DFT results

| Formula | Space group | Theory | Calculated bandgap [eV] | lab value |
|---|---|---|---|---|
| Ga5P3As2 | C2 | HSE06 | 2.18 | GaAs0.4P0.6 (alloy, F-43m): band gap 2.1 eV (300 K) |